formula; symmetry; case; theory; remark; hole mass (harmonic mean over directions) [m_e]; expt.
orthorhombic Na2TaNbO6; Pmm2, #25; superlattice with a 1 + 1 repeat; rSCAN; doubtful; 1.614; -
trigonal Sc2InN3; P3m1, #156; -; PBE; -; 0.659; -
InAlAsP; Pmm2; -; PBE; -; 0.186; -
zincblende AlP; F-43m, #216; -; PBE+D3; -; 0.341; -
2H-WSe2; P63/mmc; -; optB88-vdW; -; 0.898; WSe2 (2H (Bernal-stacked) bilayer, P63/mmc): hole mass 0.38 m_e (few layers, 2 layers, scanning SET compressibility)
tetragonal MgLaScO4; I4mm, #107; superlattice with a 1 + 1 repeat; PBEsol; doubtful; 3.419; -
trigonal GdScO3; P-3m1, #164; superlattice with a 4 + 4 repeat; PBE; doubtful; 2.055; -
monoclinic PdBrCl; Cc, #9; superlattice with a 1 + 1 repeat; rev-vdW-DF2; -; 1.818; -
trigonal AlGaB2P4; P3m1, #156; superlattice with a 1 + 1 repeat; WC; doubtful: the gap is so narrow that the bands may be inverted; 0.351; -
orthorhombic Pb2HfTiN4; Pmc21, #26; superlattice with a 2 + 2 repeat; PBE; -; 0.606; -
Hf2GeSiO8; I-4; -; AM05; doubtful; 1.429; -
orthorhombic SrSeS; Cmmm, #65; superlattice with a 1 + 1 repeat; PBEsol; -; 0.738; -
rhombohedral LaYAl2O6; R32, #155; superlattice with a 1 + 1 repeat; BLYP; doubtful; 1.032; -
orthorhombic Y4AlInN6; Pmmm, #47; superlattice with a 1 + 1 repeat; LDA; -; 0.414; -
CsSnIClBr; Pmmm; 1 + 1 superlattice; r2SCAN; -; 0.062; -
orthorhombic CdZnSeTe; Pmm2, #25; -; PBEsol; -; 0.145; -